ordered In0.25Ga0.5Al0.25Sb(11-20) slab [R3m], 4.4 Å film / PBEsol / calculated band gap 1.09 eV
PbSi2Ge3(010) slab [Imm2], 12.2 Å film / PBEsol / calculated band gap 0.00 eV
InS [P63/mmc], sheet, 3 layers / PBE0@PBE / calculated band gap 2.50 eV [lab value: bulk InS (orthorhombic, Pnnm): band gap 1.9 eV]
Sb2Se3 [Pnma], sheet, 2 layers / HSE06@PBE / calculated band gap 1.20 eV [lab value: bulk Sb2Se3 (orthorhombic, Pnma): band gap 1.2 eV]
BeCd2HgSe4 [Pm] / TASK / calculated band gap 1.38 eV
GeSi4 [C2/m], (100) surface, 5.6 Å film, hydrogen-capped / HSE06@PBE / calculated band gap 2.60 eV [lab value: Si0.8Ge0.2 (alloy, amorphous): optical gap 1.62 eV (film, hydrogenated (a-Si1-xGex:H), glow discharge)]
LaCuOSe(100) slab [P4/nmm], 6.0 Å film / r2SCAN / calculated band gap 1.20 eV [lab value: bulk LaCuOSe (tetragonal, P4/nmm): band gap 2.82 eV (direct)]
Ga3PAs2(100) slab [Imm2], 3.9 Å film / PBEsol / calculated band gap 1.59 eV
SiC2O6 [C222] / HSE06@PBE / calculated band gap 8.80 eV
GeTe, (10-10) film, about 7 Å thick, with Se for the outermost Te / r2SCAN+SOC / calculated band gap 0.29 eV
ordered Mo0.25W0.75Te2, nanosheet / HSE06 (remark: doubtful: the step to a band edge, which was taken from another method's bands, may not hold here) / calculated band gap 1.70 eV
NiAuSn2(11-20) slab [P-3m1], 10.4 Å film / PBE / calculated band gap 0.00 eV
TiGe2O6(001) slab [C2], 17.3 Å film / HSE06 / calculated band gap 5.80 eV
ordered WS0.25Se1.75 [Cm] / HSE06@PBE / calculated band gap 1.43 eV
ZrSSe [P3m1], nanosheet, 2 layers / HSE06@PBE / calculated band gap 1.53 eV [lab value: bulk ZrSSe (alloy, P-3m1): band gap 1.32 eV (optical absorption)]
LiGaS2(100) slab [Pna21], 16.4 Å film / PBE+D3(BJ) / calculated band gap 2.43 eV [lab value: bulk LiGaS2 (Pna21): band gap 4.15 eV]
ordered LiTa0.5Nb0.5O3 [R3] / PBE / calculated band gap 3.52 eV
HfSiO4 [Cmmm] / HSE06@PBE / calculated band gap 3.82 eV [lab value: HfSiO4 (amorphous): band gap 6.0 eV]
In6Al [C2/m], (100) surface, 17.5 Å film / r2SCAN / calculated band gap 0.00 eV
half-Heusler YPtSb / LDA (VWN) (remark: doubtful: the gap is so narrow that the bands may be crossed or inverted) / calculated band gap 0.05 eV [lab value: band gap 0.16 eV (high-temperature resistivity)]
MgPb(100) slab [C2/m], 16.4 Å film / PBEsol / calculated band gap 0.00 eV
TiSnS4 [P2/m], nanosheet, 1 layer / PBEsol / calculated band gap 0.00 eV
B1 YN / SCAN / calculated band gap 0.60 eV [lab value: band gap 1.5 eV]
MnCo2(0001) slab [P-3m1], 11.8 Å film / PBEsol (remark: doubtful) / calculated band gap 0.00 eV